Simulation summary

1. Mg4HgSeTe4 in I-4: MACE-MPA-0 (machine-learned potential) volume 33.4 Å³/atom
2. rhombohedral Mg2AuZn3 in R-3m: r2SCAN+SOC volume 16.5 Å³/atom
3. tetragonal Sc4RuIr3 in I4/mmm: PET-OMat-S (machine-learned potential) shear modulus (Hill average) 76.45 GPa, Young's modulus (Hill average) 198.1 GPa, elastic constant C11 260.9 GPa, elastic constant C12 118.6 GPa, elastic constant C13 103.8 GPa, elastic constant C33 277.6 GPa
4. rhombohedral CBiO3 in R-3m: optPBE-vdW volume 14.2 Å³/atom
5. BaNi2Si in Pmmn: PBEsol (remark: without LO-TO splitting) highest zone-center phonon 394 cm-1
6. monoclinic FrRbSe4 in C2/m: r2SCAN (remark: doubtful: it relaxed to a cell whose proportions differ from the given one's by over 8%) density of states within about 0.4 eV of the Fermi level 0.498 states/eV per atom
7. tetragonal Na2LiInI4 in I4/mmm: HSE06 formation energy -1.20 eV/atom
8. Ti3RuAl2 in P4/mmm: PBEsol volume 15.2 Å³/atom
9. Ga7PAs6 in I-4m2, on the lattice of Ga7PSb6: MACE-MPA-0 (machine-learned potential) (remark: without LO-TO splitting) highest zone-center phonon 262 cm-1
10. orthorhombic calcium peroxide (CaO2) in Immm, -1.5% (100) biaxial strain: PBEsol lowest optical phonon at the zone centre (negative if imaginary) 219.1 cm⁻¹, mean lattice thermal conductivity at 300 K 14.49 W/(m K), mean lattice thermal conductivity at 300 K with a single isotope of each element 14.63 W/(m K)
11. LaAu2Si2 in I4/mmm: PET-MAD-S 1.6 (machine-learned potential) volume 19.5 Å³/atom [lab value: volume 19.15 Å³/atom (diffraction)]
12. triclinic Ru4Al3In9 in P1: HSE06 theoretical band gap 0.22 eV
13. tetragonal Ba2ZnAgN in P4/mmm: HSE06 bulk modulus 41 GPa
14. MoAl in Cmcm: HSE12 density of states within about 0.2 eV of the Fermi level 0.516 states/eV per atom, mean Fermi velocity 4.555 10⁵ m/s
15. B3 aluminum antimonide, +2.4% (110) biaxial strain: WC energy relative to the unstrained cell 11.45 meV/atom, mean in-plane stress, positive in tension 2.530 GPa
16. Al3BNP3 in Cm: HSE06 volume 15.5 Å³/atom
17. trigonal Hf2TaS2Se4 in P3m1: HSE06+D3(BJ) theoretical band gap 0.00 eV
18. Pb4SbSe2Br in I4/mmm: HSE06 formation energy -0.44 eV/atom
19. La4SnS3 in I4/mmm: rev-vdW-DF2 formation energy -1.88 eV/atom
20. monoclinic Zr6Al2GaC3 in C2/m: r2SCAN+SOC volume 17.2 Å³/atom
21. monoclinic Na3ScP2O8 in C2/m: SevenNet-0+D3(BJ) (machine-learned potential) (remark: without LO-TO splitting) highest zone-center phonon 1136 cm-1
22. rhombohedral VMoF6 in R-3: HISS (remark: doubtful) electron effective mass 5.79 m_e
23. tetragonal CaMo2O4 in I41/amd: HSE06 theoretical smallest direct gap 2.326 eV, largest spin moment on one atom 1.791 μB
24. tetragonal Ge3S2Se in P4/mmm: WC theoretical band gap 0.00 eV